{"compound": "rhombohedral InKO₂", "space_group": "R-3m", "method": "DFT-HSE06", "computed band gap E_g [eV]": 3.74}
{"compound": "orthorhombic CsBrF₂", "space_group": "Pnnm", "system": "+0.5% biaxial strain in the (010) plane", "method": "DFT-HSE06", "computed minimum direct band gap [eV]": 5.277}
{"compound": "hexagonal OsY", "space_group": "P6₃/mmc", "method": "HSE03", "computed band gap E_g [eV]": 0.00}
{"compound": "tetragonal lead(II) titanate", "space_group": "P4mm", "method": "DFT-HSE06", "computed band gap E_g [eV]": 3.06}
{"compound": "In2AlSb3", "space_group": "P3m1", "method": "DFT (LDA)", "volume [Å^3/atom]": 31.9}
{"compound": "trigonal InHgRbF₆", "space_group": "P312", "method": "DFT-r2SCAN", "volume [Å^3/atom]": 19.7}
{"compound": "CdPb4S2Se3", "space_group": "Imm2", "method": "DFT-r2SCAN", "ΔE_f [eV atom⁻¹]": -0.49}
{"compound": "tetragonal Bi₂Cu₂O₂SSe", "space_group": "P4mm", "system": "+1.2% uniaxial strain along [001]", "method": "HSE06+D3(BJ)", "frequency of the lowest Γ-point optical mode (negative values denote imaginary frequencies) [cm-1]": 57.52}
{"compound": "monoclinic ZnSn₂CdO₄", "space_group": "Pm", "method": "DFT-PBEsol", "K_0 [GPa]": 62}
{"compound": "tetragonal TlCuGeS₄", "space_group": "I-4", "method": "DFT-PBEsol", "remark": "doubtful", "low-frequency dielectric constant": 15.2}
{"compound": "Zn5Si", "space_group": "P-62m", "system": "on the lattice of Cu5Si", "method": "DFT (LDA)", "remark": "doubtful", "near-Fermi-level density of states (DOS, window half-width ≈ 0.2 eV) [states/eV per atom]": 0.315}
{"compound": "rhombohedral Sc₂MgO", "space_group": "R3m", "method": "DFT-PBEsol", "elastic modulus C13 [GPa]": 36.28, "elastic modulus C33 [GPa]": 154.9, "elastic modulus C44 [GPa]": 11.00, "Poisson's ratio from the Hill-averaged bulk and shear moduli": 0.375, "polycrystalline P-wave velocity [km s⁻¹]": 5.878, "aggregate shear-wave velocity V_S [km s⁻¹]": 2.630}
{"compound": "Si", "space_group": "Ia-3", "system": "-1% biaxial strain in the (001) plane", "method": "spline MEAM (force field)", "volume [Å^3/atom]": 17.2, "experiment": "unstrained Si (Ia-3): volume 18.26 Å³/atom (diffraction)"}
{"compound": "tetragonal GaTiSc₂C", "space_group": "P4/mmm", "method": "DFT-PBEsol", "frequency of the lowest Γ-point optical mode (negative values denote imaginary frequencies) [cm-1]": 127.2}
{"compound": "monoclinic NbTa₃Hf₂C₄", "space_group": "C2", "method": "DFT-r2SCAN", "ΔE_f [eV atom⁻¹]": -0.81}
{"compound": "orthorhombic Ag₅Ni", "space_group": "Cmmm", "method": "TM", "near-Fermi-level density of states (DOS, window half-width ≈ 0.2 eV) [states/eV per atom]": 0.392}
{"compound": "orthorhombic PtTa", "space_group": "Cmcm", "system": "+3% biaxial strain in the (010) plane", "method": "DFT-PBEsol", "frequency of the lowest Γ-point optical mode (negative values denote imaginary frequencies) [cm-1]": 73.74}
{"compound": "monoclinic AlZnNi₃La", "space_group": "P2/m", "method": "OFR2", "volume [Å^3/atom]": 15.2}
{"compound": "cubic NiMo₃", "space_group": "Pm-3n", "method": "DFT-r2SCAN", "near-Fermi-level density of states (DOS, window half-width ≈ 0.4 eV) [states/eV per atom]": 1.055, "shear modulus (VRH average) [GPa]": 114.1, "Young's modulus (Voigt–Reuss–Hill average) [GPa]": 299.4, "elastic modulus C11 [GPa]": 501.1, "elastic modulus C12 [GPa]": 146.5, "elastic modulus C44 [GPa]": 84.35}
{"compound": "monoclinic NbSeS", "space_group": "Pm", "method": "HSE06+D3(BJ)", "near-Fermi-level density of states (DOS, window half-width ≈ 0.4 eV) [states/eV per atom]": 0.486}
{"compound": "trigonal Ga₂Pt₂ScMg", "space_group": "P-3m1", "method": "SCAN+rVV10", "ΔE_f [eV atom⁻¹]": -1.07}
{"compound": "FeGa", "space_group": "P6/mmm", "method": "r2SCAN+rVV10", "total magnetic moment per atom [μB per atom]": 1.00}
{"compound": "Pb4P2IBr", "space_group": "P2/m", "system": "on the lattice of Ba4P2IBr", "method": "PBEsol+SOC", "remark": "without LO-TO splitting", "highest optical phonon frequency at Γ [cm-1]": 165}
{"compound": "orthorhombic IrZr₅", "space_group": "Cmmm", "method": "DFT-PBEsol", "remark": "without LO-TO splitting", "highest optical phonon frequency at Γ [cm-1]": 195}